Simulation summary

1. L10 TiIr, -2.4% uniaxial deformation along [001]: HSE mean atomic volume 15 Å3/atom [experiment: unstrained TiIr (P4/mmm): volume 14.74 Å³/atom (diffraction)]
2. As2Te3 [C2/m]: PBEsol+D3(BJ) mean atomic volume 26 Å3/atom
3. TiS (titanium monosulfide) [P$\bar{6}$m2], +1.6% biaxial strain parallel to (11$\bar{2}$0): PET-OMAD-S (machine-learned potential) mean atomic volume 15 Å3/atom [experiment: unstrained TiS (R-3m): volume 14.86 Å³/atom (diffraction)]
4. Al2PbZrO6 [R3], R3 order with 54% unlike pairs: r²SCAN mean atomic volume 11 Å3/atom
5. Nb$_{3}$CrAl$_{2}$C$_{2}$ [P3m1]: GGA-PBEsol mean atomic volume 13 Å3/atom
6. half-Heusler LiInSi: MACE-MPA-0 (machine-learned potential) mean atomic volume 20 Å3/atom
7. Nb3Ru [Cmcm], +3% biaxial strain in the (001) plane: GGA-PBEsol mean atomic volume 17 Å3/atom
8. Sc$_{6}$CoNi [Pmmm], +2.4% uniaxial deformation along [010]: PET-OMat-S (machine-learned potential) mean atomic volume 20 Å3/atom
9. RuB [P-6m2]: PET-MAD-S 1.6 (machine-learned potential) mean atomic volume 10 Å3/atom
10. Zr$_{4}$Pt$_{7}$Ge$_{6}$ [Im$\bar{3}$m], pressure: 2.5 GPa: GGA-PBEsol mean atomic volume 16 Å3/atom
11. UNCl (uranium nitride chloride) [P4/nmm], +2% uniaxial deformation along [001]: GGA-PBEsol mean atomic volume 17 Å3/atom [experiment: unstrained UNCl (P4/nmm): volume 17.97 Å³/atom (diffraction)]
12. Pt$_{5}$S$_{8}$Se$_{2}$ [P$\bar{3}$m1]: HSE06+D3 mean atomic volume 19 Å3/atom
13. C$_{4}$H$_{6}$N$_{4}$O$_{3}$S$_{2}$ [P$\bar{1}$]: MACE-MPA-0+D3(BJ) (machine-learned potential) (remark: doubtful: it relaxed to a cell whose proportions differ from the given one's by over 8%) mean atomic volume 11 Å3/atom [experiment: volume 10.81 Å³/atom (100 K, diffraction)]
14. Mg$_{2}$GaVO$_{6}$ [R3]: GGA-PBEsol mean atomic volume 10 Å3/atom
15. MgZn$_{3}$SeTe$_{3}$ [Amm2]: MACE-MPA-0 (machine-learned potential) mean atomic volume 30 Å3/atom
16. A15 V$_{3}$Au [Pm$\bar{3}$n]: WC mean atomic volume 14 Å3/atom [experiment: V3Au (Pm-3m): volume 15.57 Å³/atom (diffraction)]